1. ordered Sc₀.₅In₀.₂₅Al₀.₂₅N in P2/m, no. 10: r²SCAN cell length a 5.383 Å, unit-cell parameter b 3.169 Å, c-axis length 5.487 Å, density 5.418 g/cm^3, mean nearest-neighbor separation 2.185 Å, β angle of the conventional unit cell 109.5 deg
2. ordered In₀.₅GaAl₀.₅NAs in Pm, no. 6: r²SCAN cell length a 6.391 Å, unit-cell parameter b 3.565 Å, c-axis length 6.402 Å, density 5.503 g/cm^3, mean nearest-neighbor separation 2.133 Å, β angle of the conventional unit cell 108.3 deg
3. ordered Cs₀.₅Rb₀.₅NaTiO₃ in Amm2, no. 38: r²SCAN cell length a 5.588 Å, unit-cell parameter b 5.950 Å, c-axis length 11.07 Å, density 4.116 g/cm^3, mean nearest-neighbor separation 2.110 Å, average distance d_avg from Ti to the 5 nearest atoms 1.923 Å
4. MgNa₂GeSe₄ in I4̄, no. 82, pressurized to 1 GPa: HSE cell length a 6.789 Å, c-axis length 9.237 Å, density 3.579 g/cm^3, mean nearest-neighbor separation 2.517 Å, mean distance between the germanium site and the 4 closest atoms 2.351 Å
5. Al₂B₃N₅ in I4̄m2, no. 119, pressurized to 2.5 GPa: HSE cell length a 2.725 Å, c-axis length 20.00 Å, density 3.498 g/cm^3, mean nearest-neighbor separation 1.672 Å, minimum distance from Al to its nearest neighbors 1.811 Å, d_max from Al to its first coordination shell 1.820 Å
6. Pt₅CdP in P4/mmm, no. 123: r²SCAN cell length a 3.935 Å, c-axis length 7.101 Å, density 16.90 g/cm^3, mean nearest-neighbor separation 2.531 Å
7. PdNiV₄ in Cmmm, no. 65, -3% equibiaxial strain in (001): r²SCAN cell length a 3.848 Å, unit-cell parameter b 11.71 Å, c-axis length 3.410 Å, density 7.974 g/cm^3, mean nearest-neighbor separation 2.569 Å, minimum distance from V to its nearest neighbors 2.567 Å
8. Au₂YMg in Fm3̄m, no. 225: r²SCAN cell length a 6.892 Å, density 10.29 g/cm^3, mean nearest-neighbor separation 2.984 Å
9. Ruddlesden–Popper Ti₃Sr₄O₁₀: r²SCAN cell length a 3.905 Å, c-axis length 28.14 Å, density 5.062 g/cm^3, mean nearest-neighbor separation 2.107 Å, minimum distance from O to its nearest neighbors 1.946 Å, d_max from O to its first coordination shell 1.989 Å; vs experiment: a = 3.9, c = 28.1 Å (Ruddlesden-Popper)
10. RhAg₂RbF₆ in R3̄, no. 148: r²SCAN cell length a 6.276 Å, c-axis length 14.52 Å, density 5.213 g/cm^3, mean nearest-neighbor separation 2.133 Å, minimum distance from Ag to its nearest neighbors 2.337 Å, d_max from Ag to its first coordination shell 2.337 Å
11. CdAl4P4Te in R3m: r²SCAN cell length a 3.963 Å, c-axis length 50.27 Å, density 3.439 g/cm^3, mean nearest-neighbor separation 2.421 Å, minimum distance from P to its nearest neighbors 2.385 Å, d_max from P to its first coordination shell 2.485 Å
12. marcasite ferrous disulfide, -0.75% equibiaxial strain in (001): r²SCAN cell length a 4.395 Å, unit-cell parameter b 5.361 Å, c-axis length 3.392 Å, density 4.986 g/cm^3, mean nearest-neighbor separation 2.200 Å, minimum distance from S to its nearest neighbors 2.193 Å; vs experiment: FeS2 (marcasite, Pnnm): a = 4.447, b = 5.429, c = 3.385 Å (single crystal, 160 K, Pnnm setting, single-crystal X-ray diffraction, on the paper's own axes); unstrained FeS2 (marcasite, Pnnm): density = 4.885 g/cm³ (298 K)